RPBE//rev-vdW-DF2 predicts that cyclo[CCCH(O)CHCH](ads) on Ir(211) (remark: the same calculation in rev-vdW-DF2 missed its lab check) has a formation energy (against H2O(g), CH4(g) and H2(g)) of 7.72 eV.
rev-vdW-DF2 predicts that Ti(C₂H₅)I₃ adsorbate on Al₃Ti(110), Al-terminated has a net Bader charge on the adsorbate of -1.48 e, a work function change on adsorption (one adsorbate per 1.4 nm²) of 0.05 eV and a highest harmonic wavenumber of the adsorbate of 2997 cm-1.
ωB97M-V//r2SCAN+rVV10 with a CCSD(T) cluster correction predicts that the etch step (*NH)2(*O)SiF + HF(g) + HF(g) → (*NH)(*O)SiF2···*NH2 + HF(g) (HF adding across the Si-N back bond, with a second HF as the proton's relay; NH in place of two of the site's O neighbours) on α-cristobalite SiO2(101) with 4.9 single silanols per nm² (1.63 nm² cell) (remark: r2SCAN+rVV10 missed its lab check on barriers; a better way to the gas may need less; a higher saddle may lie on the way; the saddle covers only a later part of the step) has an overall barrier (largest rise from any state to a later one, desorption included) of 0.59 eV.
r2SCAN on HSE06 geometries gives Mg(Si)–Hᵢ in 4H-silicon carbide (space group P6₃mc) (4H, quasi-cubic Si site, q = 0, S = 1/2, approx. C1 symmetry) a net spin on all the C atoms of 0.93 electrons, a net spin on all the H atoms of 0.00 electrons, a net spin on all the Mg atoms of 0.05 electrons and a net spin on all the Si atoms of 0.02 electrons.
HISS predicts that O interstitial in amorphous In-Ga-O (In:Ga = 2:1) (at a site where it rests at charge 0 as a peroxide ion, with O bonded to In at 2.26 Å, In at 2.35 Å, and O bonded to Ga at 1.93 Å, In at 2.21 Å, In at 2.40 Å, Fermi level at the conduction band minimum, against ½O2) (remark: a learned potential made the glass; not checked against measurements, and a related check on crystals missed; a single hole may be bound too weakly; one site in one model) has a formation energy (charge -1) of -0.38 eV.
r2SCAN gives HfMo2 (space group Fd-3m) a lattice constant a of 7.5479 Å. In the lab, it shows a = 7.577 Å (diffraction).
PBE0-D3(BJ) predicts that gaseous AsH2Me has a As-H distance (centre to ligand) of 1.521 Å, a As-C distance (centre to ligand) of 1.971 Å, an intrinsic atomic orbital charge on the central As of 0.21 e and a Bader charge on the central As of 0.83 e.
r2SCAN on r2SCAN+rVV10 geometries gives one CO molecule in SiBCN glass (H atomic fraction 8%, model stoichiometry Si₂₈B₂₄N₅₄C₈H₁₀) (lowest-energy interstitial site of one cell, centre 2.75 Å from the nearest pristine host atom, shortest contact with the host C···Si 2.05 Å) (remark: not checked against measurements; the glass is a bond-switching model; bonds of the glass change; for the intact gas, which may also react with the glass; counted from a lower form of the glass) a solution energy (from the free gas, negative if bound) of -0.37 eV.